First-principles data

Crystal; Space group; Case; experiment; Method; V/N [Å3/atom]
tetragonal Hf5MnRh4; #123; -; -; HSE03; 16.9
C7H6ClNO2; P-1; -; volume 10.99 Å³/atom (293 K, diffraction); r2SCAN+D3(BJ); 10.2
tetragonal CuCr2S4; #141; -; CuCr2S4 (Fd-3m): volume 16.86 Å³/atom (diffraction); SevenNet-0 (machine-learned potential); 17.1
In4GaAsSb4; Imm2; -1.6% biaxial strain in the (001) plane; -; SOGGA; 31.3